First-principles data

We ran MACE-MPA-0+D3(BJ) (machine-learned potential) on orthorhombic SnZnPSb (I212121, orthorhombic) and found that its mean atomic volume is 26.3 Å3/atom.
When cubic GaZn2Tb (Fm-3m, cubic) is calculated with PBEsol, the mean atomic volume is 17.6 Å3/atom.
We ran r2SCAN on rhombohedral AgInTe2 (silver indium telluride) (R3m, rhombohedral) and found that its electronic density of states near the Fermi level (within about 0.2 eV) is 0.429 states/eV per atom and its average band velocity magnitude at EF is 6.197 10⁵ m/s.
When monoclinic ordered Mg0.5Cd0.5Se0.25Te0.75 (C2, monoclinic) is calculated with optB86b-vdW, the calculated energy gap is 1.42 eV.
When TiWCo4 (F-43m) is calculated with revTPSS, the calculated energy gap is 0.00 eV.
When tetragonal AlCuPt2 (P4/mmm, tetragonal) is calculated with LDA, the electronic density of states near the Fermi level (within about 0.2 eV) is 0.179 states/eV per atom and the average band velocity magnitude at EF is 6.018 10⁵ m/s.
When orthorhombic MoW2Si6 (C222, orthorhombic) (+1.5% uniaxial strain along [100]) is calculated with LDA, the calculated energy gap is 0.00 eV.
We ran HSE06@PBE on wurtzite MgO (P63mc) and found that its calculated lowest direct band-gap energy E_dir is 5.067 eV. Experimentally, MgO (Fm-3m) has a band gap of 7.83 eV.
We ran PBE+U on Er2EuMn9 (R-3m) and found that its E_f is 0.17 eV per atom.
When antifluorite potassium oxide is calculated with LDA, the frequency of the lowest Γ-point optical mode (negative values denote imaginary frequencies) is 157.2 cm-1, the average high-frequency dielectric constant is 3.222, the mean long-wavelength refractive index is 1.795 and the extraordinary minus ordinary refractive index is 0.000.
When rhombohedral AlInSrO4 (R3m, rhombohedral) (on the lattice of CaInAlO4) is calculated with PBE (remark: doubtful), the mh* (harmonic average over directions) is 6.159 mₑ.
We ran LDA on tetragonal NiCo2Fe3 (P4/mmm, tetragonal) (+3% uniaxial strain along [001], other dimensions held) and found that its mean nearest-neighbour distance is 2.412 angstrom, its shortest center-to-vertex distance in the Fe coordination polyhedron is 2.406 angstrom and its maximum first-shell bond length around iron is 2.810 angstrom.
When orthorhombic CaSO4 (calcium sulfate) (Pmn21, orthorhombic) is calculated with PBE, the mean atomic volume is 13.6 Å3/atom. Experimentally, CaSO4 (Cmcm) has a volume of 12.73 Å³/atom (diffraction).
When hexagonal Co3Ti3GeSi2 (P-6, hexagonal) (-2.4% uniaxial strain along [1-100]) is calculated with LDA, the length of lattice vector a is 5.863 angstrom, the unit-cell edge length c is 3.668 angstrom, the ρ_calc is 6.734 g/cc, the mean nearest-neighbour distance is 2.357 angstrom, the shortest center-to-vertex distance in the Si coordination polyhedron is 2.247 angstrom and the maximum first-shell bond length around silicon is 2.565 angstrom.
When TiWO5 (I4mm) (at 6 GPa) is calculated with PET-MAD-S 1.6+D3(BJ) (machine-learned potential), the mean atomic volume is 16.4 Å3/atom.
We ran PBEsol on NaCl-type barium telluride and found that its mean atomic volume is 41.8 Å3/atom. Measurements on it find a volume of 42.62 Å³/atom (diffraction).